DFT results

At the PBEsol level, orthorhombic GaAlNAs (#31) shows a volume per atom of 15.5 Å³/atom. At the PBEsol level, NaAgCd2In2S6 (Pm) shows a volume per atom of 25.0 Å³/atom. According to r²SCAN, hexagonal intermetallic CaHgSn (#186) has a volume per atom of 26.3 Å³/atom. At the SevenNet-0 (machine-learned potential) level, rhombohedral intermetallic Hf₂CrMn₃ (#166) shows a volume per atom of 14.3 Å³/atom. According to HSE06, IrPdNi4Ge4Si2 (I4mm) has a volume per atom of 13.7 Å³/atom. According to rVV10, rhombohedral tantalum tungsten oxide (Ta₂W₂O₁₁) (#166) has a volume per atom of 15.9 Å³/atom. At the r²SCAN level, Ge2Sn2STe3 (P4mm) shows a volume per atom of 28.3 Å³/atom. According to r²SCAN, AuAg4In (Cmmm) has a volume per atom of 18.0 Å³/atom. At the r²SCAN level, brannerite-type ZnV₂O₆ shows a volume per atom of 11.0 Å³/atom. Measurements on ZnV2O6 (C2) find a volume of 11.07 Å³/atom (diffraction). According to EAM (force field), Co4NiCu2 (C2/m) has a volume per atom of 11.3 Å³/atom. According to r²SCAN, trigonal strontium manganese nickel oxide (Sr₃Mn₂NiO₉) (#164) has a volume per atom of 11.0 Å³/atom. At the HSE06 level, tetragonal silver mercury bromide (Ag₂HgBr₄) (#82) shows a volume per atom of 33.8 Å³/atom. At the r²SCAN level, Y5Sc3As2P6 (R-3m) shows a volume per atom of 21.9 Å³/atom. At the r²SCAN level, orthorhombic Cu₄CaCdSi₂Te₈ (#38) shows a volume per atom of 28.9 Å³/atom. According to PET-OMat-S (machine-learned potential), KGaH2 (Cmcm) has a volume per atom of 18.7 Å³/atom. According to r²SCAN, monoclinic strontium ruthenium lead oxide (SrRuPb₂O₆) (#14) has a volume per atom of 14.7 Å³/atom. According to HSE06, trigonal lanthanum yttrium copper oxide (LaYCu₂O₄) (#164) has a volume per atom of 16.7 Å³/atom. At the PET-OMat-S (machine-learned potential) level, SrLa3Mg2 (P4/mmm) shows a volume per atom of 36.1 Å³/atom. At the r²SCAN level, Zn6Se4TeS (C222) shows a volume per atom of 22.9 Å³/atom. At the HSE06 level, RbGaSbH (P3m1) shows a volume per atom of 26.7 Å³/atom. According to SevenNet-l3i5+D3(BJ) (machine-learned potential), orthorhombic indium gallium antimonide (InGaSb₂) (#26) has a volume per atom of 31.5 Å³/atom. According to PBEsol, hexagonal hafnium carbide (HfC) (#194) has a volume per atom of 13.0 Å³/atom. According to MACE-MPA-0 (machine-learned potential), orthorhombic intermetallic Zr₂ZnGa (#69) (remark: doubtful) has a volume per atom of 18.7 Å³/atom. According to r²SCAN+D3(BJ)-ATM, Fr5Br2I3 (C2/m) has a volume per atom of 56.7 Å³/atom.